DFT results

## thortveitite-type lutetium disilicate
DFT-PBEsol results
density: 6.255 g/cm³
mean distance to the nearest neighbour: 1.736 Å
lattice constant a: 6.736 Å
lattice constant b: 8.820 Å
lattice constant c: 4.734 Å
β of the conventional cell: 102.1 °
measured: density = 6.23 g/cm³ (thortveitite type, monoclinic), a = 6.762, b = 8.835, c = 4.711 Å (293 K, X-ray diffraction, on the paper's own axes)

## fergusonite yttrium orthoniobate (C2/c, No. 15)
DFT-PBEsol results
density: 5.637 g/cm³
mean distance to the nearest neighbour: 1.952 Å
lattice constant a: 6.993 Å
lattice constant b: 10.90 Å
lattice constant c: 5.055 Å
β of the conventional cell: 131.3 °
measured: density = 5.57 g/cm³ (β-fergusonite, calculated from cell), a = 7.645, b = 10.999, c = 5.317 Å (structure refinement by Weitzel & Schröcke, on the paper's own axes)

## ZrTiS₄ (Cmmm, No. 65)
DFT-PBE results
density: 3.418 g/cm³
mean distance to the nearest neighbour: 2.458 Å
lattice constant a: 8.494 Å
lattice constant b: 8.551 Å
lattice constant c: 3.576 Å
mean distance from the S site to its 3 nearest neighbours: 2.497 Å

## PbHg₂ZnTe₄ (Aem2, No. 39)
DFT-PBEsol results
density: 6.926 g/cm³
mean distance to the nearest neighbour: 2.770 Å
lattice constant a: 9.233 Å
lattice constant b: 9.239 Å
lattice constant c: 13.31 Å